DFT results

We ran DFT (r2SCAN) on SrLaNi2N2 (space group P-4m2, No. 115) and found that its calculated E_gap is 0.00 eV. When Rb4P2S6 (space group C2/m) is calculated with DFT (r2SCAN), the calculated E_gap is 3.18 eV. When CaMg2Cl6 (space group P-31m, No. 162) is calculated with hybrid DFT (HSE06), the calculated E_gap is 6.76 eV. We ran GW (G0W0 from r2SCAN) on Ca3CdS4 (space group C2/m, No. 12) and found that its calculated E_gap is 4.30 eV. When ZnBe2O3 (space group Cc) is calculated with hybrid DFT (HSE06), the calculated E_gap is 5.56 eV. We ran DFT-PBEsol on PaTe2 (space group P-3m1, No. 164) and found that its calculated E_gap is 0.00 eV. When BaCa(CO3)2 (space group P21/m) is calculated with DD-r2SCANH with spin-orbit coupling, the calculated E_gap is 9.04 eV. When Sillén X1 phase BaBiO2Br is calculated with hybrid DFT (HSE06), the calculated E_gap is 4.25 eV. We ran hybrid DFT (HSE06) on Ca4Bi2Se (space group Pbam, No. 55) and found that its calculated E_gap is 1.00 eV. When Sr3H4(BH4)2 (space group C2/m, No. 12) is calculated with DFT (r2SCAN), the calculated E_gap is 2.47 eV. In experiments on RuB2 (Pmmn), the band gap is 0 eV (orthorhombic layered, puckered boron honeycomb, metallic, no gap). We ran r2SCAN+rVV10 on orthorhombic ruthenium diboride and found that its calculated E_gap is 0.00 eV. We ran DD-RSH-CAM on ordered K0.2Na0.8Cl (space group R-3m, No. 166) and found that its calculated E_gap is 8.93 eV.